Formula, Space group, System, Functional, Remark, Result, experiment
HfSnS2Se2, P2/m, "2D sheet, 1 layer", DFT-LDA, -, work function φ 6.1 eV, -
rock-salt GaAs, Fm-3m, -, DFT (PBE), -, lattice parameter a 5.394 Å; mass density 6.120 g/cm3; mean nearest-neighbour (NN) spacing 2.697 Å; average nearest-neighbor distance around Ga (CN = 6) 2.697 Å, GaAs (F-43m): density 5.3 g/cm³ (298 K)
GaAlPSb, R3m, "neutral antimony on the aluminum site (SbAl), 28-atom cell", DFT (PBE), -, density of states within about 0.4 eV of the Fermi energy 0.112 states/eV per atom, -
AgAu3Hg4Te4I4, Pm, -, PET-OMAD-S (machine-learned potential), -, E_f -0.1 eV atom⁻¹, -
anatase HfO2, I41/amd, "neutral Hf vacancy, 30-atom cell", DFT (PBEsol), -, net magnetic moment of the simulation cell (spin only) 4 μB; maximum site-projected spin moment 0.516 μB, -
InAlAsSb, R3m, "(11-20)-oriented surface, 7.8 Å film", r2SCAN+D4, -, work function φ 3.9 eV, -
MgZn2O3, P3m1, "neutral Li interstitial, 48-atom cell", PBE+D3, -, computed largest energy gap near the Fermi level 1.123 eV; computed occupied-unoccupied gap 0.000 eV, "MgZn2O3 (alloy, P63mc): band gap 3.99 eV (film, optical transmission)"
H2InCrO4, Pm, "mercury at the indium position (HgIn), 1 in 4", DFT (PBE), -, computed largest energy gap near the Fermi level 1.147 eV; computed occupied-unoccupied gap 0.000 eV, -
TiTaRu2, P4/mmm, -, DFT (PBEsol), -, density of states within about 0.2 eV of the Fermi energy 0.773 states/eV per atom; Fermi-surface average of vF 3.463 10⁵ m/s; G_VRH 86.51 GPa; E_Hill 233.0 GPa; elastic stiffness constant C11 380.5 GPa; elastic stiffness constant C12 155.5 GPa, -
In3GaAl2N6, P3m1, "neutral aluminum on the indium site (AlIn) (site 3 of 3), 36-atom cell, from the pure elements", DFT (PBEsol), -, E_f -3.3 eV, -
TaTi3Si4, Pmmm, "neutral titanium-site vacancy (VTi) (site 1 of 3), 32-atom cell", DFT (PBEsol), -, density of states within about 0.4 eV of the Fermi energy 0.594 states/eV per atom, -
Ge5Sn3, Pm, -, DFT (PBE), -, density of states within about 0.4 eV of the Fermi energy 0.100 states/eV per atom, -
ordered Sn0.5Ge0.5, P-3m1, "neutral germanium-site vacancy (VGe) (next to 1 Ge and 3 Sn), 32-atom cell", r2SCAN meta-GGA, -, mean outward displacement of first-shell atoms from the defect site -0.228 Å; max. displacement of host atoms 0.575 Å, -
ordered InTe0.5S0.5, Pmn21, "(100)-oriented surface, 8.4 Å film", HSE06@PBE, -, ionization energy 5.7 eV, -
Pb6SeTe5, P-3m1, "(10-10) surface, 11.7 Å film", DFT (PBEsol), -, γ_surf 0.4 J/m², -
ordered AlP0.875As0.125, R3m, "neutral aluminum-site vacancy (VAl) (site 2 of 8), 48-atom cell", DFT (PBE), -, mean outward displacement of first-shell atoms from the defect site -0.046 Å; max. displacement of host atoms 0.085 Å, -
NaGe3P3, Pmc21, "neutral phosphorus-site vacancy (VP) (site 3 of 3), 28-atom cell", DFT (PBE), -, net magnetic moment of the simulation cell (spin only) 1 μB, -
HfSnO4, P21/c, "(010) surface, 4.8 Å film", DFT (PBEsol), -, ionization energy 7.8 eV, -
hexagonal LiO, P63/mmc, "(11-20) surface, 7.9 Å film", DFT-LDA, -, EA 3.1 eV, -
Hf2Ti2CN3, R3m, -, SCAN, -, density of states within about 0.4 eV of the Fermi energy 0.333 states/eV per atom, -
Ni3In2Sb2, -, "(001) thin film, about 10 Å thick (on the ordered crystal's own axes)", DFT (PBE), doubtful, density of states within about 0.2 eV of the Fermi energy 0.644 states/eV per atom, -
NiTeSe, P3m1, "(11-20)-oriented surface, 5.6 Å film", revPBE, -, density of states within about 0.2 eV of the Fermi energy 0.785 states/eV per atom, -
Ru2CoNiAl4, R-3m, "neutral Ni-on-Al antisite (14-fold site), 32-atom cell", DFT (PBEsol), -, density of states within about 0.4 eV of the Fermi energy 0.400 states/eV per atom; spin polarization near the Fermi level -6.78 %; net magnetic moment of the simulation cell (spin only) 1.435 μB; maximum site-projected spin moment 0.515 μB, -
TaN, P63/mmc, "(10-10) surface, 7.5 Å film", DFT (PBE), -, work function φ 4.4 eV, "TaN (phase not stated): work function 4.3 eV (film, approximate, gate metal)"